Calculated properties

* hexagonal CaNiPH (P6₃mc): r²SCAN average volume per atom 14.9 Å³/atom
* ScNi2TaO6 (R3): PET-OMat-S (machine-learned potential) average volume per atom 11.2 Å³/atom
* tetragonal Y₂Pd₃ZnSi₄ (P-4m2): HISS average volume per atom 16.9 Å³/atom
* monoclinic CoNi₂Cu₃Al₆ (Pm), under biaxial strain of +1.5% in the (001) plane: PBEsol average volume per atom 12.4 Å³/atom
* monoclinic Ir₈Ni₃ (C2/m): PET-MAD-S 1.6 (machine-learned potential) average volume per atom 13.3 Å³/atom
* orthorhombic KMn₂H₇ (Cmmm): r²SCAN average volume per atom 9.4 Å³/atom
* rhombohedral ordered Zr₀.₅Ti₀.₅SeHBr (R3m), under biaxial strain of -1.5% in the (0001) plane: HSE06+D3 average volume per atom 17.5 Å³/atom
* monoclinic TaPt₅ (C2/m): SOGGA average volume per atom 15.1 Å³/atom
* rhombohedral SrMgSSe (R3m): PBEsol average volume per atom 23.2 Å³/atom
* CaF2 (Fm-3m), +0.5% uniaxial strain along [111]: MACE-MPA-0 (machine-learned potential) average volume per atom 14.1 Å³/atom [measured: unstrained CaF2 (Fm-3m): volume = 13.59 Å³/atom (diffraction)]
* rhombohedral Au₂Pb₅ (R-3m), pressurized to 1.5 GPa: PBEsol average volume per atom 27.7 Å³/atom
* triclinic C₁₀H₁₂N₄O₅Te (P1): HSE06+D3 average volume per atom 9.6 Å³/atom
* L12 AuCu3 (Pm-3m): WC average volume per atom 12.9 Å³/atom [measured: volume = 13.08 Å³/atom (diffraction)]
* orthorhombic CoPt₆Fe₅ (Cmmm): PET-OMat-S (machine-learned potential) average volume per atom 13.9 Å³/atom
* tetragonal Ge₂Sn₃ZnO₆ (P4mm): r²SCAN+rVV10 average volume per atom 15.7 Å³/atom
* tetragonal V₇Rh (I4/mmm), under biaxial strain of -3% in the (001) plane: MACE-MPA-0 (machine-learned potential) average volume per atom 13.1 Å³/atom